Calculated properties

r²SCAN+rVV10 gives AgAuBr4 (space group C2/c) a volume of 26.9 Å³/atom. r²SCAN+rVV10 predicts that monoclinic Cs$_{2}$AgBSe$_{4}$ (space group #7) has a volume of 33.4 Å³/atom. r²SCAN predicts that tetragonal Mn$_{3}$CAs (space group #140) has a volume of 12.3 Å³/atom. r²SCAN+rVV10 predicts that orthorhombic Cs$_{2}$AuBi (space group #51) has a volume of 52.2 Å³/atom. r²SCAN+U predicts that rhombohedral LaAc$_{3}$Fe$_{4}$O$_{12}$ (space group #167) has a volume of 12.6 Å³/atom. r²SCAN predicts that cubic ScNi$_{4}$Pb (space group #216) has a volume of 13.7 Å³/atom. r²SCAN+U predicts that Cr2F5 (space group Cmmm) has a volume of 34.5 Å³/atom. Measurements on Cr2F5 (C2/c) find a volume of 12.87 Å³/atom (diffraction). r²SCAN+rVV10 gives K3TaMn2P4 (space group Cm) a volume of 25.1 Å³/atom. GGA-PBE gives tetragonal Sc$_{5}$Ni$_{2}$Si (space group #140) (without spin polarization) a volume of 18.7 Å³/atom. r²SCAN predicts that SrCaTiO4 (space group Ama2) has a volume of 15.0 Å³/atom. r²SCAN predicts that zircon-type LuPO$_{4}$ (space group #141) has a volume of 11.5 Å³/atom. Experimentally, LuPO4 (I41/amd) has a volume of 11.40 Å³/atom (diffraction). r²SCAN+rVV10 predicts that tetragonal TlGa$_{4}$AsP$_{4}$ (space group #82) has a volume of 21.8 Å³/atom.